We ran DFT (r2SCAN) on HgPt₂La₂ in Immm, No. 71 (remark: doubtful: it relaxed to a cell whose proportions differ from the given one's by over 8%) and found that its average volume per atom is 24.5 A^3/atom. When wurtzite MgS in P63mc is calculated with PET-OMAD-S (machine-learned potential), the average lattice thermal conductivity at 300 K is 26.48 W/m-K, the κ_lat ⊥ c at 300 K is 25.92 W/m-K, the lattice thermal conductivity parallel to c (300 K) is 27.60 W/m-K and the mean phonon thermal conductivity κph at 300 K, excluding phonon-isotope scattering is 27.52 W/m-K. We ran DFT-PBEsol on CaCs₂BrClI₂ in Immm, No. 71 and found that its electron band mass is 0.32 m0. We ran hybrid DFT (HSE06) on Ba2SrNAs in P4/mmm and found that its electron band mass is 0.18 m0. We ran DFT (r2SCAN) on K3VS2Se2 in Cmm2 and found that its density is 1.368 g/cc, its mean distance to the closest neighbouring atom is 2.552 Å, its a-axis lattice constant is 10.71 Å, its lattice parameter b is 11.34 Å, its unit-cell parameter c is 7.801 Å and its ⟨d⟩ from the K site to its 4 NNs is 3.186 Å. We ran DFT (LDA) on Ir₇Ni in Fm-3m, No. 225 and found that its total magnetic moment per atom is 0.19 μB/atom. When Ni2MnCu in C2/c is calculated with hybrid DFT (HSE06) (remark: not the ground state), the average volume per atom is 12.5 A^3/atom. We ran hybrid DFT (HSE06) on YCsTe₂ in R3m, No. 160 and found that its computed direct gap Eg,dir is 2.574 eV. When HgCuAgGeSe₄ in I-4, No. 82 (+1% (100) biaxial strain, out-of-plane dimension fixed) is calculated with HISS, the computed energy gap is 0.89 eV. We ran MACE-MPA-0 (machine-learned potential) on CuLaBaO₄ in I4mm, No. 107 (ε_biax = +3% in the (001) plane) (remark: without LO-TO splitting) and found that its maximum zone-center phonon frequency (no LO-TO splitting) is 472 cm^-1. We ran DFT-PBEsol on Ga3AlP4 in R3m (-1.6% uniaxial strain along [0001]) and found that its a-axis lattice constant is 3.862 Å, its unit-cell parameter c is 37.11 Å, its density is 3.741 g/cc, its mean distance to the closest neighbouring atom is 2.339 Å, its minimum first-shell distance around Al is 2.344 Å and its longest Al bond length in the first coordination shell is 2.354 Å. When Be2PbS3 in P-3m1 is calculated with DFT-PBEsol, the B0 is 90 GPa. We ran Tersoff (force field) on Si₃C in P3m1, No. 156 and found that its average volume per atom is 14.5 A^3/atom. When GaInZnTe₂Se₂ in C2, No. 5 is calculated with PBEsol+U+D3(BJ)-ATM (remark: doubtful), the ε(0) is 13.2. When ZnAgAu₂ in P4/mmm, No. 123 is calculated with r2SCAN+D3(BJ), the formation energy from the elements is -0.17 eV/atom. We ran DFT (LDA) on ordered In₀.₅Ga₀.₅N in R-3m, No. 166 and found that its computed energy gap is 0.37 eV. When In0.5Ga0.5N (alloy, wurtzite, P63mc) is measured, the band gap is 1.75 eV (film, 295 K, optical absorption). We ran DFT-PBEsol on Be₂Cd₃S₄Se in R3m, No. 160 and found that its lowest q = 0 optical phonon frequency ν_opt (minus sign if imaginary) is 22.92 cm^-1. We ran DFT (r2SCAN) on HgYO₆I in P312, No. 149 and found that its density is 6.891 g/cc, its mean distance to the closest neighbouring atom is 1.984 Å, its a-axis lattice constant is 5.488 Å, its unit-cell parameter c is 4.733 Å and its ⟨d⟩ from the Y site to its 6 NNs is 2.309 Å. When Ni₂W in Immm, No. 71 is calculated with DFT (r2SCAN), the B0 is 274 GPa. When TaMgN₂ in I4₁/amd, No. 141 is calculated with SG4, the average volume per atom is 10.0 A^3/atom. When 4Hb-TaS₂ (ε_biax = -2.25% in the (11-20) plane) is calculated with HSE06+D3(BJ), the density of states within about 0.4 eV of the Fermi energy is 0.393 states/eV per atom, the total energy per atom referenced to zero strain is 9.160 meV/atom and the mean in-plane normal stress in the tension-positive convention is -3.793 GPa. We ran DFT-PBEsol on HfTi2 in P6/mmm (remark: doubtful: two programs disagree under PBEsol) and found that its electron-phonon coupling constant λ is 0.489. When AlGa₂InP₃N in Pmm2, No. 25 is calculated with mTASK, the computed energy gap is 0.22 eV. When Hg₃MgS₂Se₂ in Fmm2, No. 42 is calculated with DFT (LDA), the formation energy from the elements is -0.49 eV/atom. When AlAgSe₂ in P3m1, No. 156 is calculated with DFT (r2SCAN), the average volume per atom is 21.4 A^3/atom. In experiments on AlAgSe2 (I-42d), the volume is 23.83 Å³/atom (diffraction). When Sn3Ge2Si in I-4m2 is calculated with DFT (r2SCAN), the a-axis lattice constant is 4.308 Å, the unit-cell parameter c is 18.26 Å, the density is 5.189 g/cc and the mean distance to the closest neighbouring atom is 2.632 Å. We ran PET-OMAD-S (machine-learned potential) on Au₄HfY in P4/mmm, No. 123 and found that its formation energy from the elements is -0.73 eV/atom. We ran DFT-PBEsol on GeSiC in P3m1, No. 156 (pressurized to 6 GPa) (remark: without LO-TO splitting) and found that its maximum zone-center phonon frequency (no LO-TO splitting) is 743 cm^-1. When MoPd3 in R-3m is calculated with SevenNet-l3i5 (machine-learned potential) (remark: without LO-TO splitting), the maximum zone-center phonon frequency (no LO-TO splitting) is 225 cm^-1. We ran DFT-PBEsol on Li₄RbCsP₂ in Pmm2, No. 25 and found that its formation energy from the elements is -0.53 eV/atom. When InGaAl3Sb5 in Imm2 is calculated with r2SCANh, the computed direct gap Eg,dir is 1.403 eV. We ran TPSS on NbTaMo4 in Cmm2 (remark: doubtful: it includes the strain energy of another functional's geometry) and found that its formation energy from the elements is -0.07 eV/atom.